When Zr2Ag (I4/mmm) is measured, the volume is 21.08 Å³/atom (diffraction). At the RPBE level, Zr<sub>2</sub>Ag (I4/mmm, no. 139) shows an atomic volume of 22 A^3/atom.
Experiment gives PbVO2(SeO3)F (Pbca) a volume of 14.46 Å³/atom (293 K, diffraction). At the MS2 level, PbVO<sub>2</sub>(SeO<sub>3</sub>)F (Pbca, no. 61) shows an atomic volume of 14 A^3/atom.
When LiOH (P4/nmm) is measured, the volume is 9.08 Å³/atom (diffraction). According to PBE+D3, LiOH (P4/nmm, no. 129) has an atomic volume of 8 A^3/atom.
According to GGA-PBEsol, SrAuSi<sub>3</sub> (I4mm, no. 107) has an atomic volume of 19 A^3/atom.